Simulation summary

formula	symmetry	case	measured	functional	result
ZnFe₃O₄	C2/c, monoclinic	-	-	PBE+U	volume 11 Å³/atom
NbIBr₃	C2, monoclinic	-	-	HSE06	calculated band gap 1.2 eV
IrO₂F₂	P2₁/c, monoclinic	-	-	r2SCAN+rVV10	calculated band gap 0.0 eV
NaBeP	P4/nmm, tetragonal	-	-	PBE	net magnetic moment 0.0 μB/atom
SrPd₂AuSi₂	Cmmm, orthorhombic	-	-	r2SCAN	net magnetic moment 0.0 μB/atom
LaCl₂F	C2/c, monoclinic	NSP calculation	-	r2SCAN	bulk modulus 48 GPa
ThCo₂Sn₂	P4/nmm, tetragonal	-	-	r2SCAN	volume 20 Å³/atom
NaAuTe	P6₃/mmc, hexagonal	-	volume = 25.54 Å³/atom (diffraction)	PBE	volume 28 Å³/atom
KHgAs	P6₃/mmc, hexagonal	-	-	PBE	density 5.53 g/cm³; energy above competing phases -22 meV/atom; cohesive energy 1.71 eV/atom; states at Fermi level 0.05 per eV per atom
Sr2SiS4	Ama2	-	-	r2SCAN	static dielectric constant 10
Cu₂PdCl₄	C2/m, monoclinic	NSP calculation	-	HSEsol	calculated band gap 2.3 eV
KZn₄P₃	R-3m, rhombohedral	-	-	LAK	formation energy -0.5 eV/atom
TbMg₂	P6₃/mmc, hexagonal	-	-	PBE	formation energy -0.1 eV/atom
C15 ScFe₂	-	transition: Curie	ScFe2 (MgZn2 type, P63/mmc): Curie temperature = 542 K (homogenised and quenched, 33.3 at.% Sc)	PBE force theorem, Monte Carlo	Curie temperature by the force theorem 830 K
Ba₃Rh₅In	P-3m1, trigonal	-	-	PET-OMAD	rise of pressure for each kelvin at fixed volume and 300 K by a learned potential 5.42 MPa/K
Li₂HfTeO₆	R3, rhombohedral	-	band gap = 3.98 eV (powder)	DD-r2SCANH with spin-orbit coupling	calculated band gap 6.5 eV
CrCoPt₂	P4/mmm, tetragonal	-	-	r2SCAN	net magnetic moment 0.3 μB/atom
Ba₃HfSn₂O₉	P-3m1, trigonal	-	-	DD-r2SCANH with spin-orbit coupling	calculated band gap 5.5 eV
H₅P₃O₁₀	P1, triclinic	-	-	r2SCAN+rVV10	calculated band gap 6.4 eV
CuAlI₄	I-4, tetragonal	-	-	r2SCAN+rVV10	density 4.68 g/cm³; energy above competing phases -24 meV/atom; cohesive energy 2.86 eV/atom
α′-FeCo	-	-	ordered moment = 2.9 μB (for Fe, ordered alloy, neutron diffraction and magnetometer), saturation magnetisation = 2.433 T (wairauite)	r2SCAN	largest atomic moment 3.09 μB; magnetisation 2.46 T; size of the spin polarisation at Fermi level 18 %; lead of parallel spins over the best other order 338.8 meV per magnetic atom
Cu2MnAl Heusler alloy	Fm-3m	-	volume = 13.17 Å³/atom (diffraction)	r2SCAN	volume 13 Å³/atom
TiF3	Cmmm	-	-	r2SCAN+U	calculated band gap 1.4 eV
NaNiFeF₇	Imma, orthorhombic	-	-	r2SCAN+U	volume 14 Å³/atom
FeCoP	F-43m, cubic	-	-	r2SCAN	net magnetic moment 0.0 μB/atom
LuScFe₃Co	P2₁3, cubic	-	-	r2SCAN	net magnetic moment 1.1 μB/atom
strontianite (SrCO₃)	Pnma, orthorhombic	-	-	DD-r2SCANH with spin-orbit coupling	calculated band gap 8.9 eV
ordered MnBr₁.₅Cl₁.₅	R3, rhombohedral	-	-	r2SCAN+rVV10	largest atomic moment 4.30 μB; magnetisation 0.46 T; lead of parallel spins over the best other order 7 meV per magnetic atom
Li3CuO2	P42/mnm	-	-	HSE06	calculated band gap 3.8 eV
Th₃MnSb₄N₂	P4/nmm, tetragonal	-	-	r2SCAN	lead of parallel spins over the best other order -313 meV per magnetic atom
BaF2	P21	-	BaF2 (Fm-3m): cohesive energy = 367.4 kcal/mol; BaF2 (fluorite, Fm-3m): density = 4.89 g/cm³ (single crystal)	PBE	density 4.83 g/cm³; energy above competing phases 75 meV/atom; cohesive energy 5.22 eV/atom
layered Li₂MnO₃	-	-	density = 3.868 g/cm³ (monoclinic C/2m, powder, pycnometry)	r2SCAN	density 3.95 g/cm³; energy above competing phases -83 meV/atom; cohesive energy 4.74 eV/atom